| Compound | Symmetry | System | Functional | Remark | Result | experiment |
|---|---|---|---|---|---|---|
| tetragonal Sc<sub>2</sub>RhZn | P4/mmm | - | MACE-MPA-0 (machine-learned potential) | - | VRH shear modulus G 43.26 GPa; VRH-averaged elastic modulus E 111.0 GPa; single-crystal elastic constant C11 127.1 GPa; single-crystal elastic constant C12 67.79 GPa; single-crystal elastic constant C13 59.87 GPa; single-crystal elastic constant C33 139.3 GPa | - |
| monoclinic SnPbGe<sub>4</sub>S<sub>2</sub>Te<sub>4</sub> | Cm | biaxially strained by +3% in the (001) plane | r²SCAN | - | volume per atom 28.6 A^3/atom | - |
| monoclinic CoPt<sub>2</sub>Ni | P2/m | - | r²SCAN | - | volume per atom 13.5 A^3/atom | - |
| SnO | P213 | - | r²SCAN | - | lowest zone-center optical phonon frequency (negative if imaginary) 85.63 cm-1; κ<sub>l</sub>,avg (300 K) 6.846 W/(m K); lattice thermal conductivity (κ<sub>xx</sub> + κ<sub>yy</sub> + κ<sub>zz</sub>)/3 at 300 K with one isotope per element 6.997 W/(m K) | - |
| cubic PdNiIn<sub>2</sub> | Fm-3m | - | r²SCAN | without LO-TO splitting | top zone-centre optical mode 157 cm-1 | - |
| Ca6NiPd2In3 | Cmmm | - | PET-OMat-S (machine-learned potential) | doubtful: it relaxed to a cell whose proportions differ from the given one's by over 8% | S-wave velocity of the polycrystalline material 1.970 km/s; Debye temperature derived from elastic moduli 224.1 K | - |
| orthorhombic BaCaCdSe<sub>3</sub> | Cmcm | - | r²SCAN | without LO-TO splitting | top zone-centre optical mode 222 cm-1 | - |
| TaNbWRu3 | Pm | - | GGA-PBEsol | - | electron-phonon resistivity at 300 K 28.2 μΩ·cm | - |
| tetragonal LaCuSi | I-4m2 | - | MACE-MPA-0 (machine-learned potential) | - | volume per atom 21.4 A^3/atom | LaCuSi (P63/mmc): volume = 21.41 Å³/atom (diffraction) |
| trigonal NaCaLaBr<sub>6</sub> | P3 | biaxially strained by -2.25% in the (11-20) plane | r2SCAN+SOC | - | volume per atom 27.8 A^3/atom | - |
| Be2Cd2ZnTe5 | R3m | - | r²SCAN | - | lowest zone-center optical phonon frequency (negative if imaginary) 26.00 cm-1 | - |
| trigonal La<sub>4</sub>Lu<sub>2</sub>O<sub>9</sub> | P3m1 | - | PET-OMAD-S (machine-learned potential) | doubtful: it relaxed to a cell whose proportions differ from the given one's by over 8% | volume per atom 14.9 A^3/atom | - |
| tetragonal Zn<sub>4</sub>GeSe<sub>5</sub> | I4 | - | MS2 | - | calculated smallest direct gap 1.200 eV | - |
| tetragonal HfTaCd | P4/nmm | at the lattice parameters of HfTaAg | GGA-PBEsol | - | out-of-plane (c-axis) ρλ product 20.73 10⁻¹⁶ Ω m² | - |
| orthorhombic V<sub>3</sub>C | Cmcm | - | GGA-PBEsol | without LO-TO splitting | top zone-centre optical mode 619 cm-1 | - |
| monoclinic Ag<sub>2</sub>Al<sub>5</sub> | C2/m | at the lattice parameters of Co<sub>2</sub>Al<sub>5</sub> | r²SCAN | - | λ<sub>e</sub>-ph 0.305; conduction-electron mean free path at 300 K 17.63 nm | - |